Calculated properties

| Formula | Symmetry | Theory | Volume in a learned potential, at its own relaxed structure [Å³ per atom] | Formation energy in a learned potential, at its own relaxed structures [eV per atom] | Energy above rivals in a learned potential, at its own relaxed structures [meV per atom] | measured |
|---|---|---|---|---|---|---|
| Cu2Ni2O5 | P-1 | the learned potential PET-OMATPES, at its own relaxed structure and not DFT's | 9.93 | -0.857 | 88 | - |
| ordered In0.25Al0.75N | P3m1, #156 | the learned potential PET-MAD, at its own relaxed structure and not DFT's | 11.34 | -1.080 | 157 | - |
| SrSc2O4 (strontium scandate) | P21/m, #11 | the learned potential PET-MAD, at its own relaxed structure and not DFT's | 14.42 | -3.623 | 44 | - |
| W2N3 | P63/mmc | the learned potential PET-MAD, at its own relaxed structure and not DFT's | 11.85 | -0.186 | 303 | - |
| SrZr2O5 | Pnma, #62 | the learned potential PET-MAD, at its own relaxed structure and not DFT's | 13.68 | -3.528 | 139 | - |
| Zr2S5 | P42/nmc | the learned potential PET-MAD, at its own relaxed structure and not DFT's | 17.66 | -1.309 | 271 | - |
| ZnSb (zinc monoantimonide) | F-43m, #216 | the learned potential PET-MAD, at its own relaxed structure and not DFT's | 27.48 | 0.057 | 140 | ZnSb (Pbca): volume = 24.41 Å³/atom (diffraction), formation enthalpy = -0.0987 eV/atom (298 K) |
| CrVO4 | Cmm2 | the learned potential PET-OMATPES, at its own relaxed structure and not DFT's | 9.84 | -2.458 | 12 | CrVO4 (Cmcm): volume = 11.38 Å³/atom (diffraction) |
| Mg9N4Te3 | P-3, #147 | the learned potential PET-MAD, at its own relaxed structure and not DFT's | 17.34 | -0.796 | 188 | - |
| Y2Ge3N4 | Cmc21, #36 | the learned potential PET-MAD, at its own relaxed structure and not DFT's | 15.27 | -0.718 | 222 | - |
| SiSe2 (silicon(IV) selenide) | P21/c, #14 | the learned potential PET-MAD, at its own relaxed structure and not DFT's | 27.94 | -0.525 | 9 | SiSe2 (Ibam): volume = 28.25 Å³/atom (diffraction); SiSe2 (phase not stated): formation enthalpy = -177.6 kJ/mol (single crystal, 298.15 K, fluorine combustion calorimetry) |
| BaPdO2 | C2/c | the learned potential PET-MAD, at its own relaxed structure and not DFT's | 18.76 | -1.826 | 1 | - |
| La8Rh13C6 | P1 | the learned potential PET-MAD, at its own relaxed structure and not DFT's | 17.23 | -0.441 | 167 | - |
| AuP2 | C2/c, #15 | the learned potential PET-MAD, at its own relaxed structure and not DFT's | 18.44 | -0.152 | -16 | - |
| CaV2C2 | I4/mmm, #139 | the learned potential PET-OMATPES, at its own relaxed structure and not DFT's | 13.75 | -0.260 | 227 | - |
| Mg2In | P63/mmc, #194 | the learned potential PET-MAD, at its own relaxed structure and not DFT's | 22.23 | -0.113 | 31 | - |
| Sc2Se3 | Immm | the learned potential PET-MAD, at its own relaxed structure and not DFT's | 24.48 | -1.946 | 33 | - |
| Ba2CuBO5 | C2/m, #12 | the learned potential PET-MAD, at its own relaxed structure and not DFT's | 15.23 | -2.249 | 186 | - |
| Zr4Ta7Zn4 | Pnnm, #58 | the learned potential PET-MAD, at its own relaxed structure and not DFT's | 18.06 | -0.033 | 147 | - |
| Ta3N | I4/mmm, #139 | the learned potential PET-MAD, at its own relaxed structure and not DFT's | 14.66 | -0.656 | 117 | - |
| ZrN | P63/mmc | the learned potential PET-MAD, at its own relaxed structure and not DFT's | 17.08 | -1.370 | 591 | ZrN (Fm-3m): volume = 11.99 Å³/atom (diffraction), formation enthalpy = -365.3 kJ/mol (298 K, NIST-JANAF thermochemical tables) |
| Ca2Zr3Se8 | R-3m, #166 | the learned potential PET-MAD, at its own relaxed structure and not DFT's | 28.58 | -1.775 | 31 | - |
| La2PtSe4 | P21/c, #14 | the learned potential PET-MAD, at its own relaxed structure and not DFT's | 25.66 | -1.761 | 26 | - |
| ScIrB | Pnma, #62 | the learned potential PET-MAD, at its own relaxed structure and not DFT's | 13.26 | -0.873 | 99 | - |
| CoNi2P2 | Pmma, #51 | the learned potential PET-OMATPES, at its own relaxed structure and not DFT's | 13.20 | -0.375 | 136 | - |
| LuPd2 | Fddd, #70 | the learned potential PET-MAD, at its own relaxed structure and not DFT's | 17.94 | -0.889 | 84 | - |
| Mo22Ge17 | P2/m, #10 | the learned potential PET-MAD, at its own relaxed structure and not DFT's | 15.48 | 0.013 | 159 | - |
| LaBiZnO4 | Pna21 | the learned potential PET-MAD, at its own relaxed structure and not DFT's | 14.85 | -2.215 | 77 | - |
| Mn3Ge4 | P4/mmm, #123 | the learned potential PET-OMATPES, at its own relaxed structure and not DFT's | 16.62 | -0.041 | 163 | - |
| SrTiTeO5 | P-1, #2 | the learned potential PET-MAD, at its own relaxed structure and not DFT's | 14.58 | -2.540 | 34 | - |
| Sc2O3 (scandium(III) oxide) | P42/nmc, #137 | the learned potential PET-MAD, at its own relaxed structure and not DFT's | 12.36 | -3.699 | 178 | Sc2O3 (Ia-3): volume = 11.96 Å³/atom (diffraction); Sc2O3 (cubic, Ia-3): formation enthalpy = -1908 kJ/mol, or -3.955 eV/atom (298 K) |
| Hf3N4 (trihafnium tetranitride) | Pnma, #62 | the learned potential PET-MAD, at its own relaxed structure and not DFT's | 12.98 | -1.670 | 228 | Hf3N4 (I-43d): volume = 10.75 Å³/atom (diffraction) |